Formula & Space group & Case & Method & Remark & Result & measured \\
\hline
Hf$_2$Ti$_5$N$_7$ & C2/m, monoclinic & C2/m order with 43% unlike pairs & PET-OMat-S (machine-learned potential) & - & ΔE$_f$ -1.8 eV atom⁻¹ & - \\
fluorite-type tin dioxide & - & - & r²SCAN+D3(BJ) & doubtful: it includes the strain energy of another functional's geometry & ΔE (vs. P63/mmc phase) -378.8 meV per atom & - \\
Ti$_5$CN$_4$ & C2/m, monoclinic & - & r²SCAN & - & density of electronic states g(E) within roughly 0.2 eV on either side of the Fermi level 0.348 states/eV per atom & - \\
Sr$_2$CaO$_3$ & P$\bar{3}$m1, trigonal & +1.2% biaxial strain in the (0001) plane & rigid-ion Morse (force field) & without LO-TO splitting & ω$_{max}$(Γ) 496 cm^-1 & - \\
Ag2InSn & P4/mmm & - & GGA-PBE & - & average volume per atom 22 Å³/atom & - \\
Pt$_2$GeSi & Pmc2$_1$, orthorhombic & -3% biaxial strain in the (001) plane & GGA-PBE & - & average volume per atom 16 Å³/atom & - \\
CsCl-type HfCo & - & at 4 GPa & MS2 & not the ground state & average volume per atom 15 Å³/atom & HfCo (Pm-3m) at ambient pressure: volume 15.84 Å³/atom (diffraction) \\
Cu & Fm-3m & - & r²SCAN & - & density of electronic states g(E) within roughly 0.4 eV on either side of the Fermi level 0.295 states/eV per atom; highest zone-center phonon frequency of the computed cell 254.2 cm^-1 & - \\